Calculated properties

Calculations on V6MoRh in Cmmm with r2SCAN+SOC yield an E_form of -0.23 eV per atom. Calculations on Cs3AgBr4 in Pm-3m with WC yield a me* of 0.36 m_0. With DD-RSH-CAM, we obtain for SrO2 in C2/c a computed bandgap of 7.35 eV. Calculations on YCaSe₂ in P4/mmm, tetragonal with optB88-vdW yield an E_form of -2.09 eV per atom. With WC, we obtain for ordered Mg₀.₇₅Zn₀.₂₅O in P4̄3m, cubic a cell volume per atom of 12.1 Å³/atom. Calculations on Li2BaCaSb2 in P-3m1 with HSE06 yield a computed bandgap of 0.87 eV. Calculations on ordered In₀.₂₅Ga₀.₅Al₀.₂₅Sb₀.₅As₀.₅ in Cm, monoclinic (-3% uniaxial deformation along [001]) with SevenNet-0 (machine-learned potential) yield an elastic strain energy of 4.112 meV/atom and a σ_uniaxial (tensile > 0) of -1.512 GPa. Calculations on GaHgSbTe in R3m, rhombohedral with optB88-vdW yield a computed bandgap of 0.00 eV. Calculations on TaZrSi in I4/mmm, tetragonal with TM yield an E_form of -0.81 eV per atom. With SG4, we obtain for cubic perovskite SrSiO₃ (pressurized to 10 GPa) a lowest optical phonon frequency at Γ (imaginary shown as negative) of 267.6 cm⁻¹, an ε∞ (isotropic average) of 3.940, a directionally averaged long-wavelength refractive index of 1.985 and a double refraction (ne − no) of 0.000. In experiments on SrSiO3 (monoclinic) at ambient pressure, the refractive index is 1.637 (at 589 nm, larger of two listed indices). Calculations on BaSiF₆ in R3̄m, rhombohedral (+3% uniaxial deformation along [0001]) with PET-MAD-S 1.6 (machine-learned potential) yield a lowest optical phonon frequency at Γ (imaginary shown as negative) of -45.58 cm⁻¹. Calculations on Ga4AlN3As2 in Imm2 with vdW-DF3-opt2 (remark: doubtful: it includes the strain energy of another functional's geometry) yield an E_form of -0.45 eV per atom. With r2SCAN, we obtain for Zn₃BeSTe₃ in R3m, rhombohedral a lowest optical phonon frequency at Γ (imaginary shown as negative) of 65.24 cm⁻¹. With r2SCAN, we obtain for Ag₄S₅O in C2, monoclinic a cell volume per atom of 19.5 Å³/atom. With r2SCAN, we obtain for MgCd5S6 in Cm a cell volume per atom of 24.9 Å³/atom. With HISS, we obtain for gupeiite (Fe₃Si) (remark: doubtful) a cell volume per atom of 11.9 Å³/atom. In experiments on it, the volume is 11.24 Å³/atom (diffraction).